Q: What does hybrid DFT (HSE06) give for MgCd3Te4 (space group Pmm2)?
A: The ρ is 5.186 g cm⁻³ and the ⟨d$_{NN}$⟩ is 2.818 Å.

Q: What does DFT (r2SCAN) give for MoCu$_8$ (space group I4/mmm, #139) (remark: doubtful: the cells may differ in a second way, such as a distortion that only some of them made, so their differences needn't come from the stated change)?
A: The DOS within ~0.2 eV of E$_F$ is 0.453 states/eV per atom.

Task: estimate the HSEsol result for Hf$_2$C (space group P$\bar{3}$m1, #164).
Answer: cell volume per atom 16.2 Å³ per atom

Q: What does DFT (r2SCAN) give for ordered Sn$_{0.5}$Ge$_{1.5}$Pb$_3$ (space group I$\bar{4}$m2, #119)?
A: The formation energy from the elements is 0.21 eV per atom.

Task: estimate the hybrid DFT (HSE06) result for La4SbAs2Te (space group P2/m).
Answer: Debye temperature derived from elastic moduli 259.2 K

Task: estimate the WC result for iron distannide (space group I4/mcm, #140) (-2.4% biaxial strain in the (001) plane).
Answer: magnetization M 0.44 Bohr magnetons per atom

Task: estimate the DFT (LDA) result for Hg$_3$Sn$_2$Se$_2$Te$_3$ (space group C2/m, #12).
Answer: formation energy from the elements -0.23 eV per atom

Q: What does PET-MAD-S 1.6 (machine-learned potential) give for zirconium monosulfide (space group P4/nmm, #129) (-1.5% biaxial strain in the (110) plane) (remark: doubtful: it relaxed to a cell whose proportions differ from the given one's by over 8%)?
A: The cell volume per atom is 18.2 Å³ per atom.
Measurements on unstrained ZrS (P4/nmm) find a volume of 19.88 Å³/atom (diffraction).

Q: What does DFT (LDA) give for Pt$_7$Co$_4$ (space group P$\bar{1}$, #2) (remark: doubtful: it includes the strain energy of another functional's geometry)?
A: The formation energy from the elements is 0.03 eV per atom.

Task: estimate the r²SCAN-L result for strontium hexafluorogermanate (space group Fm$\bar{3}$m, #225).
Answer: electron band mass 0.68 mₑ

Task: estimate the DFT (PBEsol) result for FeTi$_2$Ga$_2$ (space group P4/mbm, #127) (-1.5% biaxial strain in the (001) plane).
Answer: cell volume per atom 14.3 Å³ per atom

Q: What does hybrid DFT (HSE06) give for ordered Hf$_{0.75}$Ti$_{0.25}$O$_2$ (space group Pmmm, #47)?
A: The theoretical E$_g$^dir is 3.167 eV.

Task: estimate the rev-vdW-DF2 result for TiSnPtS$_6$ (space group R3, #146) (+2% biaxial strain in the (0001) plane, other dimensions held).
Answer: electron band mass 1.16 mₑ

Q: What does PET-MAD-S 1.6 (machine-learned potential) give for La$_4$GeAsTe$_2$ (space group P2/m, #10)?
A: The cell volume per atom is 32.4 Å³ per atom.

Task: estimate the hybrid DFT (HSE06) result for CdAuF5 (space group P-1) (-2.25% biaxial strain in the (001) plane, other dimensions held).
Answer: electron band mass 2.30 mₑ

Task: estimate the HSE06+D3(BJ) result for SnS$_2$O$_6$ (space group P$\bar{3}$m1, #164).
Answer: theoretical energy band gap 4.50 eV

Q: What does DFT (r2SCAN) give for ScHf$_2$TaC$_4$ (space group P2/m, #10)?
A: The cell volume per atom is 12.1 Å³ per atom.

Task: estimate the DFT (PBEsol) result for InPS$_2$Se$_2$ (space group P1, #1).
Answer: lowest optical phonon frequency at Γ (imaginary shown as negative) 60.21 cm⁻¹, mean clamped-ion dielectric constant 7.000 and long-wavelength index of refraction (isotropic average) 2.646

Task: estimate the HSE06+D3 result for CH$_4$N$_2$Se (space group P2$_1$2$_1$2, #18).
Answer: electron band mass 1.21 mₑ

Q: What does DFT (PBEsol) give for Co$_2$Pt$_5$Ni$_3$ (space group C2/m, #12) (+0.8% biaxial strain in the (001) plane)?
A: The maximum first-shell Pt–neighbour separation r$_{max}$ is 2.679 Å and the lattice strain perpendicular to the (001) planes is -0.712 %.

Q: What does HSEsol give for BeZnSi$_2$As$_4$ (space group I$\bar{4}$, #82)?
A: The theoretical energy band gap is 1.71 eV.

Q: What does OFR2 give for Mo$_2$Al$_3$ (space group I4/mmm, #139)?
A: The cell volume per atom is 15.1 Å³ per atom.

Q: What does DFT (PBEsol) give for RhPt7 (space group Fm-3m) (on the lattice of RhLi7)?
A: The DOS within ~0.2 eV of E$_F$ is 1.934 states/eV per atom.

Q: What does PBEsol+DMFT give for FeCo$_9$Ni$_2$ (space group P3m1, #156)?
A: The theoretical energy band gap is 0.00 eV.